Calculated properties

Hf2VN3 [No. 10] was studied in DFT (PBEsol), where its magnetic moment equals 0.2 μB/atom.
Within DFT (PBEsol), RuCo [No. 156] is found to have a magnetic moment of 0.6 μB/atom.
ilmenite-type cobalt metatitanate was studied in PBE+U, where its magnetic moment equals 0.6 μB/atom.
Within r2SCAN+rVV10, NiFe [No. 221] is found to have a magnetic moment of 1.9 μB/atom. Experimentally, Fe0.5Ni0.5 (alloy, Fm-3m) has a saturation moment per atom of 1.69 μB (experimental value quoted from Swartzendruber et al.).
Within hybrid DFT (HSE06), MnGeO4 [Cmmm] (remark: not the ground state) is found to have a magnetic moment of 0.5 μB/atom.
Within PBE+U, RbK2Co2O4 [No. 22] is found to have a magnetic moment of 0.0 μB/atom.
RuNbO4 [No. 65] was studied in DFT (r2SCAN), where its magnetic moment equals 0.2 μB/atom.
Within DFT (LDA), Bi2FeAlO6 [No. 146] (uniaxial strain ∥ [0001]: +2.25%) (remark: not the ground state) is found to have a magnetic moment of 0.5 μB/atom.
A nanosheet of NiClI (in-plane strain: -1%, biaxial) was studied in vdW-DF2, where its magnetic moment equals 0.7 μB/atom.
Within PBE+U, Sr2Cu2VF12 [No. 2] is found to have a magnetic moment of 0.1 μB/atom.
gamma′-tetranickel nitride (-0.5% (110) biaxial strain) was studied in DFT (r2SCAN), where its magnetic moment equals 0.4 μB/atom.
Within LAK, TiCoPtAl [No. 47] is found to have a magnetic moment of 0.3 μB/atom.
Within DFT (PBE), RuRhCo2 [No. 12] (-1% (100) biaxial strain) is found to have a magnetic moment of 0.7 μB/atom.
Within rev-vdW-DF2, VNbTe4 [No. 187] (at a pressure of 4 GPa) is found to have a magnetic moment of 0.1 μB/atom.
ScVHg [No. 107] was studied in DFT (r2SCAN) (remark: not the ground state), where its magnetic moment equals 0.3 μB/atom.
Co3Ag [No. 47] (-1.5% (001) biaxial strain) was studied in DFT (r2SCAN), where its magnetic moment equals 1.4 μB/atom.